Crystal; Symmetry; System; Theory; Remark; E_form [eV per atom]; experiment
YInGa3Al3N8; Pm; -; DFT-PBE; doubtful: it includes the strain energy of another functional's geometry; -0.80; -
tantalum arsenide (TaAs); I41md, tetragonal; -; DFT-PBE; doubtful: it includes the strain energy of another functional's geometry; -0.51; -
Ta4InTe4Se4; F-43m, cubic; -; DFT (r2SCAN); -; -0.65; -
Ir4Pd4Ge3Si5; Pm; -; DFT-PBEsol; -; -0.61; -
Ti3Be intermetallic; Immm, orthorhombic; -; DFT-PBE; -; 0.02; -
PZT 50/50 (Pb2ZrTiO6); Pmm2, orthorhombic; -; DFT-PBE; -; -2.41; -
BiAsSeTe2; R3m; sheet, 1 layer; MACE-MPA-0+D3(BJ) (machine-learned potential); -; -0.09; -
molybdenum mononitride (MoN); P63/mmc, hexagonal; -; DFT (LDA); doubtful: it includes the strain energy of another functional's geometry; -1.04; MoN (phase not stated): formation enthalpy = -70 kJ/mol
PbGe3 (lead germanide); Cmcm, orthorhombic; -; DFT-PBEsol; -; 0.17; -
Janus PtSSe; P3m1, trigonal; -; SevenNet-0 (machine-learned potential); doubtful: it includes the strain energy of another functional's geometry; -0.31; -
SnPtS4 (tin platinum sulfide); C2/m, monoclinic; atomically thin sheet, 1 layer; rev-vdW-DF2; -; -0.44; -
YScInN3; I4mm; -; DFT (r2SCAN); -; -1.31; -
Sc8AlInN10; P4/m; -; rSCAN; doubtful: it includes the strain energy of another functional's geometry; -1.86; -
ordered PbTe0.5Se0.5; Cm, monoclinic; -; revTPSS; -; -0.43; -
Bi2Sb2Se3Te3; Pm, monoclinic; atomically thin sheet, 1 layer; r2SCAN+D3(BJ); doubtful: it includes the strain energy of another functional's geometry; -0.20; -
SrPb2MgNb2O9; P-3m1; -; MACE-MPA-0 (machine-learned potential); -; -2.47; -
bismuth oxyselenide (Bi2O2Se); I4/mmm, tetragonal; -; revPBE; doubtful: it includes the strain energy of another functional's geometry; -0.82; formation enthalpy = -437.7 kJ/mol, or -0.9072 eV/atom (298 K, temperature dependence of measured decomposition pressure)
TiSnS4 (titanium tin sulfide); C2/m, monoclinic; atomically thin sheet, 1 layer; optB86b-vdW; doubtful: it includes the strain energy of another functional's geometry; -0.86; -
SnZnSe2 (tin zinc selenide); R3m, rhombohedral; -; r2SCAN+D3(BJ); doubtful: it includes the strain energy of another functional's geometry; -0.49; -
In3Ga3AsPSb4; Cm; -; DFT-PBE; -; -0.15; -
Ga4TeSe3; P3m1; -; PET-OMat-S+D3(BJ) (machine-learned potential); -; -0.47; -
Na2GeS3; Cmc21, orthorhombic; -; MACE-MPA-0 (machine-learned potential); -; -0.84; -
K5AuSb2 (potassium gold antimonide); R-3m, rhombohedral; -; PET-OMat-S (machine-learned potential); -; -0.48; -
hexagonal BaTiS3; P63/mmc; -; DFT-PBEsol; -; -1.74; -